With DFT-r2SCAN, we obtain for tetragonal Ti4CuAl [P4/mmm] ((110) plane strained biaxially by +0.75%) an atomic volume of 16.1 Å³/atom. Calculations on dhcp Pd with GFN1-xTB (tight binding) yield an atomic volume of 15.8 Å³/atom. As measured, Pd (Fm-3m) has a volume of 14.71 Å³/atom (diffraction). With DFT-PBEsol, we obtain for trigonal Co3Ti2Si [P-3m1] an atomic volume of 11.9 Å³/atom. With DFT-r2SCAN, we obtain for tetragonal Sr2CrTaO6 [P4/mcc] (remark: not the ground state) an atomic volume of 12.4 Å³/atom. With AM05, we obtain for hexagonal MnMoP2 [P63/mmc] an atomic volume of 13.0 Å³/atom. With DFT (LDA), we obtain for cubic CdO [Fm-3m] ((001) plane strained biaxially by -0.8%) an atomic volume of 12.4 Å³/atom. Measurements on unstrained CdO (Fm-3m) find a volume of 12.95 Å³/atom (diffraction). With DFT-r2SCAN, we obtain for rhombohedral Mg3Ga2O6 [R3m] an atomic volume of 11.1 Å³/atom. With DFT (LDA), we obtain for tetragonal CO2 [P42/mnm] (external pressure of 2 GPa) an atomic volume of 10.6 Å³/atom. When CO2 (Pa-3) at ambient pressure is measured, the volume is 14.82 Å³/atom (150 K, diffraction). Calculations on orthorhombic Zr2TiBi [Cmcm] with DFT-r2SCAN (remark: doubtful: it relaxed to a cell whose proportions differ from the given one's by over 8%) yield an atomic volume of 22.9 Å³/atom. With DFT-r2SCAN, we obtain for CaEuFe4Si4 [Cmmm] (-1% biaxial strain in the (010) plane) (remark: doubtful: it relaxed to a cell whose proportions differ from the given one's by over 8%) an atomic volume of 15.7 Å³/atom. Calculations on triclinic BiSbSe3 [P-1] with MACE-MPA-0 (machine-learned potential) yield an atomic volume of 32.0 Å³/atom. With DFT-PBEsol, we obtain for rhombohedral In2Ga3Al2As7 [R3m] an atomic volume of 24.3 Å³/atom. Calculations on tetragonal W3Ge4 [I4/mmm] with DFT-PBEsol yield an atomic volume of 15.0 Å³/atom. Calculations on rhombohedral Sc3Y2Ga2N7 [R3m] with CHGNet 0.3.0+D3(BJ) (machine-learned potential) yield an atomic volume of 11.7 Å³/atom. Calculations on orthorhombic CoPt [Pmma] (external pressure of 20 GPa) with DFT-PBEsol yield an atomic volume of 12.1 Å³/atom. When CoPt (P4/mmm) at ambient pressure is measured, the volume is 13.34 Å³/atom (diffraction). Calculations on tetragonal LuTi2FeN [P4/mmm] (external pressure of 3 GPa) with revTPSS yield an atomic volume of 14.2 Å³/atom. With DFT-PBEsol, we obtain for hexagonal CaPt3Si2 [P6/mmm] an atomic volume of 16.7 Å³/atom. Calculations on tetragonal WAl8 [I4/mmm] ((001) plane strained biaxially by +1%) with DFT-PBEsol yield an atomic volume of 15.9 Å³/atom. Calculations on tetragonal Ba8LaYC10 [P4] with MACE-MPA-0 (machine-learned potential) (remark: doubtful: it relaxed to a cell whose proportions differ from the given one's by over 8%) yield an atomic volume of 24.7 Å³/atom. With optPBE-vdW, we obtain for monoclinic MnPt2 [C2/m] an atomic volume of 15.2 Å³/atom. Calculations on monoclinic TiSnSSe3 [Cm] ((100) plane strained biaxially by -1%) with rev-vdW-DF2 yield an atomic volume of 23.7 Å³/atom. With DFT (LDA), we obtain for tetragonal WMoPd4 [P4/mmm] an atomic volume of 14.4 Å³/atom. With DFT-PBEsol, we obtain for monoclinic Ca8Te3SeF8 [C2/m] an atomic volume of 18.6 Å³/atom. Calculations on tetragonal MgC2 [P42/mnm] ((100) plane strained biaxially by -1.5%) with DFT-HSE06 yield an atomic volume of 12.5 Å³/atom. Calculations on trigonal Hf3Zr2NbN6 [P3m1] with SOGGA11 yield an atomic volume of 11.4 Å³/atom. With PET-OMat-S (machine-learned potential), we obtain for hexagonal HfRuGe [P-62m] an atomic volume of 16.4 Å³/atom. With DFT-r2SCAN, we obtain for tetragonal CoAg2AuIn2 [P-4m2] an atomic volume of 18.5 Å³/atom. With DFT-PBEsol, we obtain for hexagonal Mo4GeC2P [P-6m2] an atomic volume of 12.7 Å³/atom. With DFT-PBEsol, we obtain for tetragonal Hf3Ta3In2 [I4mm] an atomic volume of 19.7 Å³/atom. Calculations on orthorhombic Sc3SbIn2F14 [Imm2] (external pressure of 15 GPa) with DFT-PBEsol yield an atomic volume of 12.9 Å³/atom. With MACE-MPA-0 (machine-learned potential), we obtain for tetragonal Hf2TiRu [P4/mmm] ((001) plane strained biaxially by -0.75%) an atomic volume of 18.2 Å³/atom. Calculations on Ti4C2TeSe [P-6m2] with r²SCAN+rVV10 yield an atomic volume of 14.2 Å³/atom.